- Dy2ZrS5 (Pnma): DFT (r2SCAN) (remark: 4f levels left out) theoretical band gap E$_g$ 1.53 eV
- ZrO(TeO$_3$) (P2$_1$/c): r2SCAN+D4 theoretical band gap E$_g$ 3.92 eV
- BeScAlO$_4$ (Pnma): GW (G₀W₀@r2SCAN) theoretical band gap E$_g$ 8.17 eV
- Na$_4$SiO$_4$ (Cmcm): hybrid DFT (HSE06) theoretical band gap E$_g$ 4.84 eV
- KHo$_2$Al$_7$C$_7$ (P$\bar{6}$m2): DFT (r2SCAN) (remark: 4f levels left out) theoretical band gap E$_g$ 0.45 eV
- PbLu$_3$V$_4$O$_{16}$ (Amm2): hybrid DFT (HSE06) theoretical band gap E$_g$ 1.42 eV
- Rb$_4$HfO$_4$ (P$\bar{1}$): hybrid DFT (HSE06) theoretical band gap E$_g$ 4.09 eV
- Pd$_2$In$_3$Sn (C222$_1$): DFT (r2SCAN) theoretical band gap E$_g$ 0.00 eV
- YCuTe$_2$ (P3m1): hybrid DFT (HSE06) theoretical band gap E$_g$ 1.13 eV; vs observed: YCuTe2 (low-temperature trigonal, P-3m1): band gap = 0.6 eV (ceramic)
- PbSnF$_8$ (P4/mmm): hybrid DFT (HSE06) theoretical band gap E$_g$ 4.24 eV
- Ra$_7$Ba$_{25}$O$_{32}$ (Pm$\bar{3}$m): DFT (r2SCAN) theoretical band gap E$_g$ 2.21 eV
- CaAl2S4 (Fd-3m): hybrid DFT (HSE06) theoretical band gap E$_g$ 3.47 eV; vs observed: CaAl2S4 (Fddd): band gap = 4.63 eV (single crystal, 300 K, optical energy gap)
- Sr$_3$O(CO$_4$) (I4/mcm): DFT (r2SCAN) theoretical band gap E$_g$ 5.47 eV
- AgIn2I3 (R-3): hybrid DFT (HSE06) theoretical band gap E$_g$ 2.46 eV
- RaZnOS (Cmcm): hybrid DFT (HSE06) theoretical band gap E$_g$ 3.30 eV
- CaSnO$_3$ (Pnma): r2SCAN+rVV10 theoretical band gap E$_g$ 3.31 eV; vs observed: band gap = 4.4 eV (orthorhombic perovskite)
- Rb2Zn3O4 (Ibam): hybrid DFT (HSE06) theoretical band gap E$_g$ 3.51 eV
- BiCuTe2 (P63mc): hybrid DFT (HSE06) theoretical band gap E$_g$ 1.02 eV
- Be3Ga7AlI16 (P1): hybrid DFT (HSE06) theoretical band gap E$_g$ 2.87 eV
- Cs6Al4O9 (R-3m): hybrid DFT (HSE06) theoretical band gap E$_g$ 4.21 eV
- ZnSO$_4$ (Cmcm): hybrid DFT (HSE06) theoretical band gap E$_g$ 5.89 eV
- CuAu-ordered GaAs$_{0.5}$P$_{0.5}$: hybrid DFT (HSE06) theoretical band gap E$_g$ 1.87 eV; vs observed: GaAs0.5P0.5 (alloy, F-43m): band gap = 2.0 eV (300 K)
- HfSiO4 (I41/amd): r2SCAN+rVV10 theoretical band gap E$_g$ 6.02 eV; vs observed: HfSiO4 (amorphous): band gap = 6.0 eV
- Sr$_3$YScO$_6$ (R$\bar{3}$c): DFT (r2SCAN) theoretical band gap E$_g$ 4.16 eV
- TcO$_3$F (P2$_1$): r2SCAN+rVV10 theoretical band gap E$_g$ 2.40 eV
- LiGe$_2$N$_3$ (C2/m): hybrid DFT (HSE06) theoretical band gap E$_g$ 2.58 eV; vs observed: LiGe2N3 (Cmc21): band gap = 4.16 eV
- ordered LiSr$_{0.5}$Ca$_{0.5}$N (P2$_1$/m): DFT (r2SCAN) theoretical band gap E$_g$ 1.56 eV
- Ac$_2$IF$_5$ (P$\bar{3}$m1): DFT (r2SCAN) theoretical band gap E$_g$ 4.77 eV
- AgSe$_3$I (Pmna): hybrid DFT (HSE06) theoretical band gap E$_g$ 2.21 eV
- BaPt$_2$As$_2$ (P4/nmm): DFT (r2SCAN) theoretical band gap E$_g$ 0.00 eV
- rock-salt SnSe: r2SCAN+rVV10 theoretical band gap E$_g$ 0.00 eV; vs observed: SnSe (orthorhombic (GeS-type, Pnma)): band gap = 0.89 eV (single crystal, 300 K, optical absorption)
- Ca$_2$Zr$_3$N$_4$ (R$\bar{3}$m): DFT (r2SCAN) theoretical band gap E$_g$ 0.00 eV